Simulation summary

Task: estimate the rVV10 result for cristobalite-like GeSe2 (I-42d).
Answer: mean atomic volume 27.6 A^3/atom

Q: What does DFT (PBEsol) give for ordered Sn0.5Ge0.5 (F-43m, No. 216)?
A: The mean atomic volume is 28.5 A^3/atom.

Task: estimate the DFT (PBEsol) result for AgAl3 (P-6m2, No. 187).
Answer: mean density of states in a window of roughly ±0.2 eV centred on EF 0.321 states/eV per atom and mean Fermi velocity ⟨vF⟩ 10.69 10⁵ m/s

Experiment gives Al4C3 (R-3m) a volume of 11.42 Å³/atom (diffraction).
Q: What does SevenNet-0 (machine-learned potential) give for rhombohedral Al4C3?
A: The mean atomic volume is 11.7 A^3/atom.

Q: What does r2SCAN meta-GGA give for Pb2SSe (R-3m)?
A: The density is 7.780 g/cm^3, the average nearest-neighbour interatomic distance is 3.020 Å, the lattice parameter a is 4.297 Å, the cell length c is 21.04 Å and the minimum pair distance r_min around Pb sites is 3.001 Å.

Task: estimate the DFT (PBEsol) result for ordered W0.5Mo0.5 (Imma, No. 74).
Answer: lattice parameter a 3.145 Å, b 4.447 Å, cell length c 8.885 Å, density 14.96 g/cm^3, average nearest-neighbour interatomic distance 2.720 Å and shortest center-to-vertex distance in the W coordination polyhedron 2.720 Å

Q: What does HSE06 hybrid DFT give for In2AlAs2Sb (Imm2, No. 44)?
A: The computed energy band gap is 0.60 eV.

Q: What does DFT (PBE) give for BeZn2S2Se (P3m1, No. 156) (remark: without LO-TO splitting)?
A: The ω_max(Γ) is 569 cm⁻¹.

Experiment gives Fe2TiO4 (Fd-3m) a bulk modulus of 121 GPa (spinel).
Task: estimate the DFT (PBEsol) result for normal spinel Fe2TiO4.
Answer: bulk elastic modulus 192 GPa

Task: estimate the PW91 result for Cs2Sn2Cl3Br3 (P4mm, No. 99).
Answer: electron effective mass m* 0.15 m_0

Q: What does DFT (PBE) give for TaW2Mo (P2/m, No. 10) (uniaxial strain ∥ [010]: +1%)?
A: The mean atomic volume is 16.4 A^3/atom.

Task: estimate the DFT (PBEsol) result for Sr3O2Se (I4/mmm).
Answer: computed energy band gap 2.18 eV

Q: What does DFT (PBE) give for Ga4AlAsPSb3 (Cm, No. 8) (uniaxial strain ∥ [001]: -1.5%) (remark: doubtful: the gap is so narrow that the bands may be inverted)?
A: The mh* (harmonic average over directions) is 0.069 m_0.

Q: What does DFT (PBEsol) give for MgZnO2 (Pmc21) (remark: without LO-TO splitting)?
A: The ω_max(Γ) is 549 cm⁻¹.

Task: estimate the PET-OMat-S (machine-learned potential) result for ordered Ti0.8Zr0.2N (R-3m, No. 166).
Answer: lowest zone-centre optic mode frequency (negative when imaginary) 116.1 cm⁻¹

Task: estimate the EAM (force field) result for PtFe4 (I4/mmm, No. 139).
Answer: shear modulus (VRH average) 86.41 GPa and VRH-averaged elastic modulus E 228.0 GPa

Task: estimate the MACE-MPA-0 (machine-learned potential) result for WTaC2 (P4/mmm).
Answer: formation energy from the elements -0.20 eV/atom

Q: What does DFT (PBE) give for TiSi3C4 (P3m1)?
A: The shear modulus (VRH average) is 97.05 GPa, the VRH-averaged elastic modulus E is 249.7 GPa, the elastic constant C11 is 403.5 GPa, the elastic constant C12 is 101.8 GPa and the elastic constant C13 is 76.10 GPa.

Task: estimate the LAK result for Ga4BAs5 (R3m, No. 160).
Answer: computed energy band gap 0.24 eV

Task: estimate the r2SCAN meta-GGA result for ordered In0.2Al0.8Sb (Cm, No. 8).
Answer: density 4.517 g/cm^3, average nearest-neighbour interatomic distance 2.688 Å, lattice parameter a 14.66 Å, b 4.421 Å, cell length c 10.83 Å and interaxial angle β in the conventional cell 119.4 °

Q: What does rSCAN give for Sn2ZrTiO6 (Amm2)?
A: The electron effective mass m* is 0.33 m_0.

Q: What does HSE06 hybrid DFT give for a freestanding sheet of Cu2WS4 (uniaxial strain of +2% in the sheet plane, transverse to the shortest primitive vector)?
A: The ionization potential (IP) is 6.48 eV.

In the lab, ZnO (P63mc) shows a shear modulus of 45 GPa (hexagonal, polycrystal, 293 K), a Young's modulus of 124 GPa (wurtzite, Voigt average from measured single-crystal stiffnesses), a C11 of 209.7 GPa (zincite, single crystal, 298 K), a C12 of 121.1 GPa (single crystal), a C13 of 104 GPa (zincite, single crystal, 298 K) and a C33 of 209.5 GPa (hexagonal).
Q: What does PET-MAD-S 1.6 (machine-learned potential) give for zincite (ZnO)?
A: The shear modulus (VRH average) is 41.11 GPa, the VRH-averaged elastic modulus E is 112.9 GPa, the elastic constant C11 is 206.8 GPa, the elastic constant C12 is 129.0 GPa, the elastic constant C13 is 111.1 GPa and the elastic constant C33 is 219.3 GPa.

Experiment gives GaTe0.5Se0.5 (alloy, monoclinic, C2/m) a band gap of 1.8 eV (nanostructure, photoluminescence).
Q: What does HSE06 hybrid DFT give for ordered GaTe0.5Se0.5 (P-3m1, No. 164) (uniaxial strain ∥ [0001]: -1.2%)?
A: The computed minimum direct band gap is 1.045 eV.

Task: estimate the SevenNet-0+D3(BJ) (machine-learned potential) result for LiAsO2 (P3m1, No. 156).
Answer: formation energy from the elements -1.43 eV/atom

Task: estimate the DFT (PBE) result for SrPbRu2O6 (P4/mmm).
Answer: lattice parameter a 3.978 Å, cell length c 7.967 Å, density 7.812 g/cm^3 and average nearest-neighbour interatomic distance 2.151 Å

Task: estimate the HSEsol result for Cd2Mg3S3Se2 (R3m, No. 160).
Answer: computed energy band gap 2.77 eV

Q: What does DFT (PBEsol) give for BaSrFeBiO6 (F-43m, No. 216) ((001)-plane biaxial strain: +2.4%) (remark: not the ground state)?
A: The density is 6.856 g/cm^3, the average nearest-neighbour interatomic distance is 2.122 Å, the shortest center-to-vertex distance in the O coordination polyhedron is 1.832 Å, the longest O bond length in the first coordination shell is 1.922 Å and the out-of-plane strain ε⊥ for the (001) orientation is -1.294 %.

Task: estimate the r2SCAN+SOC result for ThZn4C4 (I4/m, No. 87) (at the lattice parameters of ThAl4C4).
Answer: mean density of states in a window of roughly ±0.2 eV centred on EF 0.710 states/eV per atom

Q: What does DFT-LDA give for AlB3As4 (P-43m)?
A: The computed energy band gap is 0.79 eV.

Q: What does rVV10 give for Ca2Bi2Te5 (P-3m1, No. 164)?
A: The mean atomic volume is 36.3 A^3/atom.

Q: What does DFT (PBE) give for Zn6B2C3O3 (Pmm2)?
A: The mean atomic volume is 11.8 A^3/atom.